compound  space group  case  method  remark  result  experimental value
Zr<sub>2</sub>GeSiO<sub>8</sub>  No. 82  neutral Va<sub>O</sub> (next to 1 Ge), 24-atom simulation cell  HSE06@PBE  -  calculated maximum gap around the Fermi energy 4.218 eV; calculated E<sub>LUMO</sub> − E<sub>HOMO</sub> 4.218 eV  -
ordered In<sub>0.5</sub>Al<sub>0.5</sub>Sb(11-20)  No. 160  6.7-Å-thick slab  r2SCAN  -  ionization potential (IP) 4.95 eV  -
MoSSe  -  P substituting for S in a sheet, under +1% of biaxial strain in its plane, 1 in 12  HSE06  doubtful  ionization potential (IP) 5.73 eV  -
ordered Zr<sub>0.5</sub>Ti<sub>0.5</sub>N(0 1 0)  No. 12  4.7-Å-thick slab  PBEsol  -  work function φ 3.08 eV  -
alpha-Ta<sub>2</sub>C(11-20)  No. 164  4.6-Å-thick slab  PBEsol  -  surface formation energy 3.71 J m-2  -
Ag5PS4Cl2  Amm2  -  PET-MAD-S 1.6 (machine-learned potential)  -  average volume per atom 21.5 Å³/atom  volume = 21.53 Å³/atom (diffraction)
ordered In<sub>0.4</sub>Al<sub>0.6</sub>Sb(11-20)  No. 160  8.9-Å-thick slab  PBEsol  -  surface formation energy 0.51 J m-2  -
InGaAl3B3N8  Pm  -  PBEsol  doubtful: the cell and its end members may not have kept one structure  energy of mixing ΔE<sub>mix</sub> (reference states: Ga<sub>2</sub>Al<sub>3</sub>B<sub>3</sub>N<sub>8</sub> and In<sub>2</sub>Al<sub>3</sub>B<sub>3</sub>N<sub>8</sub>, both in space group Pm) 13.07 meV atom⁻¹  -
ordered Ga<sub>0.75</sub>Al<sub>0.25</sub>P  No. 38  neutral Va<sub>P</sub> (next to 4 Ga), 32-atom simulation cell  PBE  doubtful: the moment doesn't fit the electron count, so bands are partly filled on this k-mesh  total spin moment per cell 0.658 μ_B; maximum local spin moment 0.050 μ_B  -
herzenbergite (SnS)  -  (0 1 0) surface, 6.0-Å-thick slab  PBE  -  calculated band gap 0.88 eV  bulk SnS (Pnma): band gap = 1.07 eV
NiAl2  I4/mmm  Zn substituting for Al, 1 in 18  PBEsol  -  density of states within about 0.4 eV of the Fermi energy 0.263 states/eV per atom  -
ordered AlP<sub>0.25</sub>As<sub>0.75</sub>  No. 25  -  PBE  -  a-axis lattice constant 4.017 Å; lattice parameter b 8.037 Å; cell length c 5.670 Å  -
ordered Mg<sub>0.5</sub>Zn<sub>0.5</sub>O  No. 8  neutral Va<sub>Zn</sub> (site 1 of 4), 32-atom simulation cell  r2SCAN  -  total spin moment per cell 2 μ_B; maximum local spin moment 0.495 μ_B  -
SnGe<sub>2</sub>  No. 12  -  PBE  -  density 5.244 g/cm³; mean nearest-neighbour (NN) spacing 2.558 Å; a-axis lattice constant 14.17 Å; lattice parameter b 4.287 Å; cell length c 6.082 Å; conventional unit cell angle β 115.2 °  -
TiVO<sub>4</sub>(1 0 0)  No. 65  9.7-Å-thick slab  r2SCAN  -  net magnetic moment μ 0.17 μB per atom  -
ordered Al<sub>0.75</sub>Ga<sub>0.25</sub>P  No. 215  -  PET-MAD-S 1.6 (machine-learned potential)  -  Hill-averaged shear modulus G<sub>H</sub> 47.88 GPa; Hill-averaged Young's modulus 119.6 GPa; maximum phonon frequency at Γ (simulation cell) 431.4 cm⁻¹; energy of mixing ΔE<sub>mix</sub> (reference states: GaP and AlP, both in space group F-43m) 0.594 meV atom⁻¹; ν (Hill average) 0.249; theoretical Vickers hardness (H<sub>v</sub>, empirical model) 7.230 GPa  -
Ge7SeTe6  R3  neutral Ge vacancy (site 3 of 3), 28-atom cell, from the pure elements  SCAN  doubtful: it includes the strain energy of another functional's geometry  ΔE<sub>f</sub> 0.45 eV  -
ordered In<sub>0.5</sub>Al<sub>0.5</sub>N  No. 156  neutral N<sub>i</sub>, 36-atom simulation cell  WC  -  total spin moment per cell 1 μ_B; maximum local spin moment 0.359 μ_B  -
Li<sub>2</sub>TaNbO<sub>6</sub>  No. 38  neutral Va<sub>O</sub> (next to 1 Nb), 30-atom simulation cell  PBE  -  maximum change in position of a host atom 0.654 Å  -
rock-salt AlN(1 1 0)  -  21.5-Å-thick slab  WC  -  calculated E<sub>g</sub>^dir 1.296 eV  AlN (F-43m): smallest direct gap = 5.93 eV (film, spectroscopic ellipsometry)
HfMoSi<sub>2</sub>C<sub>4</sub>  No. 156  neutral Va<sub>Si</sub> (site 1 of 2), 32-atom simulation cell  r2SCAN  -  mean outward NN displacement Δr around the defect 0.320 Å; maximum change in position of a host atom 0.399 Å  -
chalcopyrite AgGaS<sub>2</sub>  -  -  rev-vdW-DF2  doubtful: it includes the strain energy of another functional's geometry  formation energy -0.58 eV atom⁻¹  formation enthalpy = -302.8 kJ/mol (298 K, EMF)
white tin (Sn)  -  (1 1 0) surface, 6.2-Å-thick slab  PBE  doubtful: it includes the strain energy of another functional's geometry  surface formation energy 0.57 J m-2  Sn (I41/amd): mean surface energy = 0.68 J/m² (at the melting point)
zinc-blende GaAs  F-43m  neutral As vacancy, 32-atom cell, Ga-rich  SevenNet-0 (machine-learned potential)  -  ΔE<sub>f</sub> 1.90 eV  -